Simulation summary

IrHf2NbO8 [Cmm2]
functional: PBEsol
remark: doubtful: it includes the strain energy of another functional's geometry
ΔEf: -2.62 eV atom⁻¹

rhombohedral ordered Hg₀.₅Zn₀.₅Te [R3m, #160]
functional: PBEsol
lattice parameter a: 4.447 Å
cell parameter along the c axis: 21.85 Å
crystal density: 6.938 g/cm³
mean nearest-neighbour (NN) spacing: 2.680 Å
distance from mercury to the closest atom in its first coordination shell: 2.785 Å
first-shell Hg bond distance (max.): 2.797 Å

tetragonal Cu₂AgNi [P4mm, #99]
functional: SevenNet-0 (machine-learned potential)
volume per atom: 13.1 A^3/atom

rhombohedral GaInZn₃O₆ [R3m, #160], at 15 gigapascals
functional: PBE
volume per atom: 11.2 A^3/atom

trigonal Sn₅SiGe₆ [P3m1, #156], biaxial ε∥ = -1%, (112̄0) plane
functional: LDA
theoretical band gap Eg: 0.00 eV

trigonal ordered ZnS₀.₅Se₀.₅ [P3m1, #156]
functional: PBEsol
ΔEf: -0.73 eV atom⁻¹

orthorhombic ordered Hf₀.₂₅Zr₀.₂₅Ti₀.₅O₂ [Pmmm, #47], biaxial ε∥ = -2%, (001) plane
functional: PBE
first-shell O bond distance (max.): 2.084 Å
lattice strain perpendicular to the (001) planes: 0.767 %

tetragonal VY₂PO₈ [I4̄m2, #119], biaxial ε∥ = -1%, (001) plane
functional: PBEsol
strain-induced change in total energy: 2.253 meV/atom
half-trace of the in-plane stress tensor (compression negative): -2.593 GPa

gallium telluride (GaTe), 2D slab, in-plane strain: +3%, biaxial
functional: PBEsol
theoretical minimum vertical band gap: 1.337 eV

cubic ordered Mg₀.₅Cd₀.₅In₂S₄ [F4̄3m, #216]
functional: PET-OMAD-S (machine-learned potential)
remark: without LO-TO splitting
ω_max(Γ): 354 cm-1

tetragonal NiCu₃ [I4/mmm, #139], uniaxially strained by -1% along [100]
functional: WC
mean Fermi speed: 5.467 10⁵ m/s

tetragonal MoVSr₃O₇ [I4mm, #107]
functional: r²SCAN
remark: doubtful
total magnetic moment per atom: 0.01 Bohr magnetons per atom

rhombohedral Hf₂Si₄C₅ [R3̄m, #166]
functional: rev-vdW-DF2
remark: doubtful: it includes the strain energy of another functional's geometry
ΔEf: -0.24 eV atom⁻¹

cubic CrPrSe₃ [Pm3̄m, #221]
functional: PBEsol
total magnetic moment per atom: 0.00 Bohr magnetons per atom

monoclinic CuNiCo [Cm, #8], uniaxially strained by -3% along [010]
functional: PBEsol
density of states N(E) averaged over approximately EF ± 0.2 eV: 1.079 states/eV per atom
near-EF spin polarization: -68.88 %
highest spin magnetic moment among all atomic sites: 1.634 μB
strain-induced change in total energy: 8.095 meV/atom
uniaxial stress (+ tensile, − compressive): -8.666 GPa

monoclinic WGeSi [Cm, #8], biaxial ε∥ = +1%, (001) plane
functional: PET-OMat-S (machine-learned potential)
volume per atom: 14.8 A^3/atom

ScInN2 [C2/c]
functional: PET-MAD-S 1.6 (machine-learned potential)
B0: 193 GPa

tetragonal RuTiPb₂O₆ [P4/mmm, #123]
functional: PBE
ΔEf: -1.62 eV atom⁻¹

In4Se3 [Pnnm], +1.2% biaxial strain in the (001) plane
functional: HSE03
remark: doubtful: the step to a band edge, which was taken from another method's bands, may not hold here
theoretical minimum vertical band gap: 0.271 eV
experiment: unstrained In4Se3 (Pnnm): band gap = 0.65 eV

β-quartz silica, biaxial ε∥ = -2%, (0001) plane
functional: PET-OMAD-S (machine-learned potential)
volume per atom: 13.6 A^3/atom
experiment: unstrained SiO2 (P6222): volume = 13.23 Å³/atom (diffraction)

ordered Hf₀.₅Zr₀.₅SnSe₄, 2D slab
functional: HSE06
conduction band minimum below the vacuum level: 5.09 eV

β-germanium nitride [P6₃/m, #176]
functional: PBE+D3
remark: doubtful: it includes the strain energy of another functional's geometry
relative energy vs. the P31c polymorph: -2.53 meV/atom

Sr2NiTeO6 [I4/m]
functional: r²SCAN
remark: not the ground state
highest spin magnetic moment among all atomic sites: 1.666 μB

rock-salt niobium nitride
functional: PBEsol
density of states N(E) averaged over approximately EF ± 0.2 eV: 0.434 states/eV per atom
mean Fermi speed: 8.978 10⁵ m/s
shear modulus (VRH average): 135.8 GPa
Young's modulus (Voigt–Reuss–Hill average): 359.1 GPa
elastic stiffness c11: 713.4 GPa
elastic stiffness c12: 146.3 GPa
experiment: shear modulus = 165 GPa (Voigt average of elastic constants measured by neutron scattering), Young's modulus = 400 GPa (sound velocity), C11 = 608 GPa (295 K, neutron scattering), C12 = 134 GPa (295 K, neutron scattering)

CoCu3 [I4/mmm]
functional: PET-OMat-S (machine-learned potential)
elastic stiffness c44: 89.13 GPa
Poisson's ratio (Voigt–Reuss–Hill average): 0.337
speed of sound (longitudinal, polycrystalline): 5.010 km s⁻¹
S-wave velocity of the polycrystalline material: 2.486 km s⁻¹
Debye temperature derived from elastic moduli: 366.9 K

orthorhombic PbB₂CGe [Ima2, #46], at 3 gigapascals
functional: PBEsol
density of states N(E) averaged over approximately EF ± 0.2 eV: 0.168 states/eV per atom

TiTaW2Mo4 [P4/mmm]
functional: EAM (force field)
shear modulus (VRH average): 108.7 GPa
Young's modulus (Voigt–Reuss–Hill average): 285.2 GPa
elastic stiffness c11: 401.8 GPa
elastic stiffness c12: 172.1 GPa
elastic stiffness c13: 185.2 GPa
elastic stiffness c33: 385.3 GPa

tetragonal Zn₃SSe₂ [I4̄m2, #119], under uniaxial strain of -3% in the [001] direction, other dimensions fixed
functional: Stillinger-Weber (force field)
remark: without LO-TO splitting
ω_max(Γ): 447 cm-1

hexagonal ordered YIn₀.₅Ga₀.₅O₃ [P6̄m2, #187]
functional: HSE06@PBE
theoretical minimum vertical band gap: 3.950 eV

Cd2SSe [R3m]
functional: LDA
volume per atom: 25.9 A^3/atom

NbLuN₂Br₂, 2D slab, using the ScNbN₂Br₂ cell parameters
functional: HSE06
theoretical band gap Eg: 1.70 eV

trigonal Al₂Co₉Ir [P3̄m1, #164], at 2.5 gigapascals
functional: PBEsol
total magnetic moment per atom: 1.09 Bohr magnetons per atom